1. triclinic SnAg2AsSe4 (space group P1): PET-OMAD-S (machine-learned potential) shear modulus (VRH average) 18.07 GPa, modulus of elasticity (Hill average) 47.87 GPa, VRH Poisson's ratio 0.324, polycrystalline longitudinal sound velocity 3.164 km s⁻¹, aggregate shear-wave velocity VS 1.613 km s⁻¹, θD from elastic constants 193.0 K
2. Ag2ScInS4 (space group I-4), 1 + 1 superlattice: HLE17 reciprocal of the direction-averaged inverse hole effective mass 2.442 m_e
3. orthorhombic Hf2ScAs (space group Cmcm): HSE06 calculated electronic band gap 0.00 eV
4. orthorhombic Ni4Mn2PtFe (space group Amm2): TM mean density of states in a window of roughly ±0.4 eV centred on EF 0.870 states/eV per atom, electron spin polarization in an energy window around EF -23.38 %, maximum atom-resolved spin moment 3.413 μ_B
5. tetragonal FeCoYGe2 (space group I-4m2): LAK volume 16.2 Å3/atom
6. monoclinic PtPdNi2Si2 (space group P2_1/m), SL with (m, n) = (2, 2): PET-OMat-S (machine-learned potential) bulk modulus K 195 GPa
7. hexagonal Ni3RuFeCa (space group P6/mmm), SL with (m, n) = (1, 1): r²SCAN net magnetic moment μ 1.12 μB/atom
8. A15 Cr3Ge: HSE06 calculated electronic band gap 0.00 eV [expt.: band gap 0 eV (A15, a metal, no gap)]
9. tetragonal SnPd2CaSi (space group I4mm): PBEsol mean density of states in a window of roughly ±0.4 eV centred on EF 0.507 states/eV per atom, maximum zone-centre vibrational frequency of the computational cell 324.5 cm-1
10. tetragonal UPS (space group P4/nmm): HSE12s net magnetic moment μ 0.66 μB/atom [expt.: saturation moment per atom 0.3467 μB (5 K, spontaneous moment from easy-axis magnetisation)]
11. trigonal GeIBr (space group P3m1), SL with (m, n) = (1, 1): rev-vdW-DF2 volume 32.5 Å3/atom
12. orthorhombic Ga4Se4TeS (space group Pmm2), SL with (m, n) = (2, 2): HSE06 E_form -0.66 eV per atom